Calculated properties

## monoclinic H2V2O5(100) surface (C2/m), 17.9 Å film
HSE06 results
remark: doubtful: it includes the strain energy of another functional's geometry
surface energy: 0.58 J/m²

## In2Ga2S3Se (Cm), sheet, 1 layer
LDA results
cleavage energy: 0.19 J/m²

## orthorhombic Cu2SrO3 (Cmmm)
r2SCAN results
lattice constant a: 3.927 Å
lattice constant b: 11.47 Å
lattice constant c: 3.513 Å
experiment: a = 3.93 Å (290 K, powder X-ray diffraction, on the paper's own axes)

## tetragonal Mo2MgSi2 (P4/mbm)
r2SCAN+SOC results
density of states within about 0.2 eV of the Fermi level: 0.148 states/eV per atom

## tetragonal RhMo2Ti2 (I4/mmm), manganese at the molybdenum position (Mn_Mo), 1 in 10
HSE06 results
substitution energy: 2.12 eV

## MgSnP (P4/nmm), (100) surface, 4.4 Å film
r2SCAN results
computed band gap: 0.00 eV

## tetragonal Au12Pd3V (P4/mmm), neutral palladium-on-gold antisite (Pd_Au) (site 2 of 5), 32-atom cell
r2SCAN+D3(BJ) results
remark: doubtful: the average over energy may be far from the value at the Fermi level itself, and can even change the other way
density of states within about 0.4 eV of the Fermi level: 0.455 states/eV per atom

## orthorhombic PdSr2Ba(001) surface (Cmcm), 5.2 Å film
r2SCAN results
density of states within about 0.2 eV of the Fermi level: 0.845 states/eV per atom

## SrCa2Mg9 (R-3m), neutral Mg vacancy (site 3 of 3), 48-atom cell
SG4 results
density of states within about 0.4 eV of the Fermi level: 0.632 states/eV per atom

## Co3Cu5 (P2/m)
PBEsol results
volume: 11.0 Å³ per atom

## Sn4S3Se4Te (Pm), neutral S-on-Sn antisite (next to 4 S and 2 Se), 24-atom cell, from the pure elements
PET-OMAD-S+D3(BJ) (machine-learned potential) results
defect formation energy: 2.36 eV

## monoclinic Mo7W5(100) surface (C2/m), 13.3 Å film
HSE06 results
computed band gap: 0.00 eV

## trigonal In2GeSTe2 (P3m1), neutral vacancy on the tellurium sublattice (V_Te) (next to 6 In), 24-atom cell
LDA results
density of states within about 0.4 eV of the Fermi level: 0.330 states/eV per atom

## tetragonal Al3V5(100) surface (I4/mmm), 5.5 Å film
r2SCAN+D3(BJ)-ATM results
surface energy: 2.44 J/m²

## tetragonal AgBGeO4 (I-4)
LDA+SOC results
computed widest gap near the Fermi level: 1.572 eV
computed gap between filled and empty levels: 1.572 eV

## monoclinic Zn2Au2Pd5(010) surface (C2/m), 7.9 Å film
SG4 results
remark: doubtful
density of states within about 0.2 eV of the Fermi level: 0.465 states/eV per atom

## orthorhombic Zn8Pt2Mn(010) surface (Immm), 7.0 Å film
PBEsol+DMFT results
remark: not the ground state
largest lasting moment of a d shell in the paramagnet: 3.448 μB
largest instantaneous moment of a d shell: 3.576 μB

## VSe2, two-dimensional crystal
PBEsol results
density of states within about 0.4 eV of the Fermi level: 0.447 states/eV per atom
spin polarisation near the Fermi level: 1.87 %
largest spin moment on one atom: 0.865 μB

## Na3BrI2 (Immm), (010) surface, 9.4 Å film
rSCAN results
computed band gap: 4.22 eV

## tetragonal MoW5Nb4(110) surface (P4/mmm), 9.0 Å film
AM05 results
work function: 4.17 eV

## trigonal MoWTa2Se8 (P3m1)
rVV10 results
density of states within about 0.4 eV of the Fermi level: 0.380 states/eV per atom

## Ag5ZnIn (P4/mmm), neutral In interstitial, 28-atom cell
mTASK results
density of states within about 0.4 eV of the Fermi level: 0.259 states/eV per atom

## rhombohedral AlSc2YO6 (R3), neutral copper interstitial (Cu_i), 40-atom cell
r2SCAN+D3(BJ)-ATM results
net spin moment of the cell: 1 μB
largest spin moment on one atom: 0.211 μB

## orthorhombic CdCaBaAs2 (Cmc2_1)
r2SCAN results
volume: 28.5 Å³ per atom

## rhombohedral TiZr2Hf4N7 (R3m), oxygen at the nitrogen position (O_N) (site 4 of 7), 14.3% O
WC results
density of states within about 0.4 eV of the Fermi level: 0.344 states/eV per atom

## AgSbS2 (P2/c), (001) surface, 16.2 Å film
HSEsol results
computed smallest direct gap: 1.449 eV
experiment: bulk AgSbS2 (miargyrite, monoclinic, Cc): band gap = 1.72 eV (powder, diffuse reflectance spectroscopy)

## trigonal CdPb2STe2(11-20) surface (P-3m1), 4.3 Å film
LDA results
remark: doubtful: it includes the strain energy of another functional's geometry
surface energy: 0.27 J/m²

## hexagonal Ir3RuLa2 (P6_3/mmc), indium at the iridium position (In_Ir), 16.7% In
WC results
density of states within about 0.4 eV of the Fermi level: 0.819 states/eV per atom

## monoclinic WSrO4 (C2/c), silver at the tungsten position (Ag_W), 1 in 4
HSE06 results
lattice constant c: 12.06 Å
mean distance from the doped site to its 4 nearest neighbours: 1.985 Å
change in volume per atom: 0.219 %

## tetragonal Al3Hf12Mg (P4/mmm), neutral hydrogen interstitial (H_i), 32-atom cell, from the pure elements
rev-vdW-DF2 results
remark: doubtful: it includes the strain energy of another functional's geometry
defect formation energy: -0.57 eV

## orthorhombic In5ZnLa6(010) surface (Cmmm), 16.4 Å film
r2SCAN results
remark: doubtful: it includes the strain energy of another functional's geometry
surface energy: 0.75 J/m²

## trigonal TaHfSi2C4(11-20) surface (P3m1), 6.5 Å film
r2SCAN+SOC results
ionization potential: 3.99 eV